Formula	Symmetry	Case	Method	Remark	Result	experimental value
SrRhGa₃ intermetallic	I4mm, #107	(100) slab, 8.7 Å thick layer	DFT-PBEsol	-	density of states within about 0.2 eV of the Fermi level 0.631 states/eV per atom	-
NbCs₂Br₂I₄ (110)	C2/m, #12	6.8 Å thick layer	DFT-PBEsol	-	work function 3.7 eV	-
BeH₂ (beryllium hydride)	I4̄2d, #122	-	r²SCAN+rVV10	-	volume 8 Å³ per atom	BeH2 (Ibam): volume = 8.09 Å³/atom (diffraction)
Ag₈Ge (silver germanide)	I4/mmm, #139	-	DFT-HSE06	-	density of states within about 0.2 eV of the Fermi level 0.211 states/eV per atom	-
Ti2TaNbCo4Al4	Cm	-	DFT-r2SCAN	-	density of states within about 0.4 eV of the Fermi level 0.617 states/eV per atom; energy of mixing from TiTaCo2Al2 and TiNbCo2Al2 in the Amm2 structure -0.224 meV/atom	-
PuNi₅ intermetallic	P6/mmm, #191	Co-for-Ni substitution (6-fold site), 1-in-30 replacement	SOGGA	doubtful: it includes the strain energy of another functional's geometry	substitution energy 0.1 eV	-
SnCu₂GeO₆	Pmm2, #25	-	DFT (LDA)	-	density of states within about 0.4 eV of the Fermi level 0.396 states/eV per atom	-
Ga₈In₂P₅Sb₅	Cm, #8	neutral P on the In site (next to 2 P and 2 Sb), 40 atoms per supercell, pure elements as reference	r²SCAN+SOC	doubtful: it includes the strain energy of another functional's geometry	formation energy 2.0 eV	-
Ba₄GeBr₄ (010)	C2/m, #12	9.5 Å thick layer	GAM	-	theoretical smallest direct gap 0.288 eV	-
Sn₂TiS₂Se₄	C2/m, #12	-	DFT (LDA)	-	density of states within about 0.4 eV of the Fermi level 0.266 states/eV per atom	-
NaCuMnSe₂ (sodium copper manganese selenide)	Cm, #8	Br-for-Se substitution (next to 1 Cu and 3 Mn), 1-in-12 replacement	DFT-r2SCAN	doubtful: the result may have an error that comes from the set-up or the analysis	mean distance from the doped site to its 4 nearest neighbours 2.864 Å	-
MgTiNi₂Bi₂ intermetallic	I4̄2d, #122	-	DFT-HSE06	-	theoretical band gap 0.5 eV	-
Ca2Cu2AsSb	P-6m2	(11-20) surface, 4.3 Å film	DFT-r2SCAN	-	ionization potential 4.1 eV	-
Zn₃CdS₃Se	P3m1, #156	neutral Cd on the Zn site (next to 1 S and 3 Se), 32-atom supercell	DFT-r2SCAN	-	mean outward shift of the defect site's first shell of neighbours 0.140 Å; largest shift of a host atom 0.179 Å	-
CoNi₅ intermetallic	P4/mmm, #123	(110) slab, 5.2 Å thick layer	DFT-PBEsol	-	mean distance to the nearest neighbour 2.411 Å; distance between the film's outermost nuclei 3.392 Å; shortest distance between two atoms 2.408 Å	-
Fe₄B₃ (iron boride)	C2/c, #15	(001) slab, 11.1 Å thick layer	DFT-r2SCAN	doubtful: it includes the strain energy of another functional's geometry	surface energy 3.4 J/m²	-
Li₂BrI (110)	I4̄2d, #122	6.4 Å thick layer	r²SCAN+D4	-	theoretical smallest direct gap 5.287 eV	-
PtCu₂Al intermetallic	I4̄m2, #119	neutral Cu on the Pt site, 32-atom supercell	DFT-HSE06	-	density of states within about 0.4 eV of the Fermi level 0.276 states/eV per atom	-
Li₂SiO₃ (110)	Cmc2₁, #36	4.7 Å thick layer	HSE06@PBE	-	theoretical band gap 5.4 eV	-
HgInAu₄Ag₂Mg₄	P2/m, #10	-	PET-MAD-S 1.6 (machine-learned potential)	-	volume 18 Å³ per atom	-
Co₄B₆O₁₃	I4̄3m, #217	Fe-for-Co substitution, 1-in-8 replacement	PBEsol+DMFT	not the ground state	largest lasting moment of a d shell in the paramagnet 3.841 μB; largest instantaneous moment of a d shell 3.861 μB	-
CuBaSeF (100)	P4/nmm, #129	4.2 Å thick layer	HISS+SOC	-	theoretical band gap 2.3 eV	CuBaSeF (P4/nmm): band gap = 3.0 eV (298 K, bulk, undoped)
CdSnZn₂Te₄ (cadmium tin zinc telluride)	I4̄, #82	(100) slab, 16.3 Å thick layer	DFT-PBEsol	-	theoretical band gap 0.7 eV	-
TiCu₃Zn₄ intermetallic	P4/mmm, #123	Pd-for-Cu substitution (site 3 of 3), 1-in-12 replacement	DFT-PBEsol	-	substitution energy -0.6 eV	-